Relaxed structures from a DFT study of Ca on Ge's site in GeSe (Pnma)

They can include metastable forms and reference structures, such as a clean host or a free molecule. Learned potentials proposed many of the starting structures, and made any amorphous part.

A periodic cell (CaGe23Se24), relaxed in r2SCAN+rVV10:
48
Lattice="0 -3.7969 -9.0978 0 -11.3908 0 -10.9665 0 -4.5489" pbc="T T T"
Ge -9.642 -6.662 -13.03
Se -9.329 -12.251 -11.441
Se -9.219 -8.529 -11.382
Se -9.398 -4.782 -11.378
Ge -6.897 -12.279 -10.868
Ge -6.914 -4.687 -10.864
Ge -6.728 -8.486 -10.804
Ge -1.472 -12.332 -9.62
Ge -1.351 -8.566 -9.558
Ge -1.441 -4.775 -9.647
Se -7.21 -2.793 -9.183
Se -7.112 -10.392 -9.13
Se -7.062 -6.577 -9.136
Se -3.866 -12.394 -8.985
Se -3.829 -8.582 -8.99
Se -3.828 -4.795 -9.009
Ge -9.571 -10.415 -8.588
Ge -9.547 -6.596 -8.644
Ge -9.648 -2.826 -8.545
Ge -4.17 -10.482 -7.303
Ge -4.166 -6.708 -7.31
Ge -4.101 -2.918 -7.281
Se -9.226 -12.287 -6.863
Se -9.3 -8.528 -6.855
Se -9.289 -4.738 -6.909
Se -1.665 -10.45 -6.758
Se -1.647 -6.683 -6.773
Se -1.579 -2.859 -6.795
Ge -6.78 -8.523 -6.275
Ge -6.82 -4.674 -6.268
Ge -6.715 -12.296 -6.249
Ge -1.26 -12.336 -5.1
Ge -1.323 -8.56 -5.059
Ge -1.194 -4.775 -5.136
Se -3.767 -12.417 -4.552
Se -7.088 -10.416 -4.646
Se -7.116 -6.591 -4.606
Se -7.171 -2.804 -4.571
Se -3.802 -8.572 -4.52
Se -3.7 -4.784 -4.506
Ca -9.964 -10.422 -4.412
Ge -9.576 -6.594 -3.981
Ge -4.272 -10.515 -2.911
Ge -4.19 -6.673 -2.856
Ge -4.138 -2.912 -2.855
Se -1.766 -10.457 -2.213
Se -1.713 -6.668 -2.163
Se -1.661 -2.871 -2.167

A periodic cell (CaGe47Se48), relaxed in r2SCAN+rVV10:
96
Lattice="-10.9665 0 9.0978 10.9665 0 9.0978 0 11.3908 9.0978" pbc="T T T"
Se -1.582 0.941 2.258
Ge -1.31 2.865 3.966
Se 3.839 0.951 4.442
Ge 1.356 0.947 5.012
Ge 1.361 4.758 5.027
Ge -4.129 0.939 6.238
Se 1.601 2.844 6.727
Se -1.638 0.942 6.834
Se -1.631 4.735 6.837
Se 1.614 6.642 6.781
Ge 4.084 2.847 7.306
Ge -1.348 2.834 8.534
Ge -1.355 6.615 8.554
Se 3.846 0.947 9.013
Se 3.841 4.73 9.024
Se -7.095 0.946 9.095
Se -3.853 2.839 9.1
Se 7.065 2.851 9.124
Se -3.865 6.627 9.109
Ca -10.023 0.947 9.302
Ge 1.355 0.948 9.609
Ge 1.349 4.721 9.629
Ge 1.351 8.496 9.682
Ge -4.175 0.942 10.794
Ge 6.87 0.941 10.834
Ge -4.157 4.724 10.804
Ge 6.809 4.768 10.831
Ge -4.155 8.499 10.824
Se 1.621 2.827 11.323
Se -1.651 0.94 11.38
Se -9.42 2.934 11.357
Se -1.646 4.727 11.381
Se 1.621 6.574 11.356
Se -1.645 8.513 11.369
Se 1.548 10.35 11.357
Ge -6.951 2.87 11.833
Ge 4.017 10.418 11.841
Ge 4.116 2.845 11.912
Ge 4.119 6.61 11.931
Ge -6.849 6.678 11.931
Ge -1.372 2.826 13.08
Ge -1.355 6.621 13.072
Ge -1.309 10.406 13.062
Se 3.873 0.945 13.611
Se -3.88 2.845 13.641
Se 7.138 2.838 13.642
Se 3.833 4.71 13.636
Se -7.104 4.763 13.602
Se 3.859 8.519 13.605
Se -7.131 8.576 13.635
Se -3.83 10.434 13.638
Se -3.858 6.636 13.657
Se 7.104 6.643 13.661
Ge 1.357 8.527 14.132
Ge 1.385 0.947 14.197
Ge 1.328 4.737 14.224
Ge -4.208 0.942 15.314
Ge -4.169 4.738 15.343
Ge 6.798 8.538 15.348
Ge 6.836 4.729 15.353
Ge -4.133 8.545 15.351
Se 1.601 10.443 15.828
Se -1.69 0.943 15.925
Se 1.67 2.806 15.931
Se -1.647 4.737 15.947
Se 1.613 6.643 15.883
Se -1.633 8.532 15.938
Se 9.322 8.536 15.947
Ge 4.086 10.44 16.403
Ge 4.209 2.813 16.541
Ge 4.106 6.626 16.451
Ge -6.859 6.66 16.453
Ge -6.757 10.472 16.539
Ge -1.475 2.881 17.611
Ge -1.356 10.437 17.631
Ge 9.493 10.393 17.611
Ge -1.361 6.655 17.656
Se 3.844 8.553 18.122
Se 3.86 4.76 18.193
Se -3.868 6.644 18.212
Se -7.106 8.526 18.193
Se -3.858 10.434 18.201
Se 7.067 10.424 18.221
Ge 1.352 8.569 18.722
Ge 1.348 4.789 18.78
Ge -4.161 8.548 19.905
Se 1.622 6.714 20.45
Se 1.625 10.46 20.419
Se -1.646 4.757 20.47
Se -1.649 8.545 20.478
Ge 4.12 10.441 21.008
Ge -1.361 6.652 22.171
Ge -1.373 10.444 22.179
Se -3.88 10.429 22.74
Ge 1.33 8.55 23.32
Se 1.67 10.479 25.029

A periodic cell (CaGe23Se24), relaxed in HSE06:
48
Lattice="0 -3.7969 -9.0978 0 -11.3908 0 -10.9665 0 -4.5489" pbc="T T T"
Ge -9.633 -6.649 -13.03
Se -9.336 -12.237 -11.426
Se -9.224 -8.518 -11.387
Se -9.406 -4.785 -11.369
Ge -6.913 -12.268 -10.856
Ge -6.754 -8.483 -10.788
Ge -6.936 -4.695 -10.844
Ge -1.446 -4.781 -9.661
Ge -1.485 -12.34 -9.649
Ge -1.345 -8.568 -9.553
Se -7.216 -2.788 -9.178
Se -7.11 -10.386 -9.115
Se -7.065 -6.581 -9.115
Se -3.862 -12.387 -8.994
Se -3.823 -8.59 -9.005
Se -3.826 -4.806 -9.023
Ge -9.567 -10.408 -8.587
Ge -9.547 -6.595 -8.631
Ge -9.644 -2.819 -8.543
Ge -4.161 -10.484 -7.314
Ge -4.152 -6.715 -7.323
Ge -4.089 -2.92 -7.309
Se -9.213 -12.278 -6.87
Se -9.284 -8.527 -6.859
Se -9.283 -4.728 -6.91
Se -1.67 -10.454 -6.763
Se -1.65 -6.686 -6.77
Se -1.582 -2.864 -6.791
Ge -6.78 -8.526 -6.256
Ge -6.824 -4.671 -6.252
Ge -6.721 -12.289 -6.247
Ge -1.269 -12.337 -5.103
Ge -1.323 -8.567 -5.068
Ge -1.205 -4.781 -5.137
Se -3.77 -12.423 -4.564
Se -7.085 -10.422 -4.634
Se -7.113 -6.592 -4.597
Se -7.17 -2.792 -4.565
Se -3.803 -8.573 -4.535
Se -3.695 -4.789 -4.512
Ca -9.953 -10.418 -4.379
Ge -9.567 -6.59 -3.97
Ge -4.26 -10.517 -2.926
Ge -4.181 -6.682 -2.865
Ge -4.135 -2.912 -2.863
Se -1.768 -10.466 -2.226
Se -1.714 -6.663 -2.163
Se -1.666 -2.881 -2.168

A periodic cell (CaGe23Se24), relaxed in DD-RSH-CAM:
48
Lattice="0 -3.7969 -9.0978 0 -11.3908 0 -10.9665 0 -4.5489" pbc="T T T"
Ge -9.576 -10.39 -13.069
Ge -9.645 -6.647 -13.03
Se -9.333 -12.242 -11.423
Se -9.223 -8.519 -11.387
Se -9.405 -4.781 -11.367
Ge -6.901 -12.268 -10.855
Ge -6.741 -8.481 -10.79
Ge -6.925 -4.692 -10.843
Ge -1.441 -4.784 -9.659
Ge -1.482 -12.335 -9.647
Ge -1.335 -8.568 -9.55
Se -7.217 -2.787 -9.173
Se -7.11 -10.385 -9.113
Se -7.062 -6.579 -9.114
Se -3.867 -12.387 -8.996
Se -3.824 -8.591 -9.007
Se -3.829 -4.808 -9.026
Ge -9.577 -10.408 -8.59
Ge -9.556 -6.595 -8.634
Ge -9.656 -2.819 -8.542
Ge -4.171 -10.484 -7.312
Ge -4.164 -6.717 -7.321
Ge -4.098 -2.922 -7.306
Se -9.212 -12.277 -6.867
Se -9.286 -8.527 -6.856
Se -9.284 -4.729 -6.907
Se -1.67 -10.454 -6.765
Se -1.65 -6.687 -6.774
Se -1.58 -2.863 -6.796
Ge -6.77 -8.524 -6.257
Ge -6.816 -4.67 -6.252
Ge -6.709 -12.288 -6.248
Ge -1.257 -12.337 -5.103
Ge -1.314 -8.567 -5.066
Ge -1.191 -4.78 -5.139
Se -3.77 -12.425 -4.568
Se -7.083 -10.421 -4.631
Se -7.113 -6.592 -4.593
Se -7.172 -2.79 -4.562
Se -3.803 -8.574 -4.537
Se -3.693 -4.79 -4.516
Ca -9.955 -10.419 -4.38
Ge -4.272 -10.519 -2.925
Ge -4.193 -6.682 -2.865
Ge -4.144 -2.914 -2.864
Se -1.768 -10.466 -2.228
Se -1.716 -6.66 -2.165
Se -1.664 -2.882 -2.171
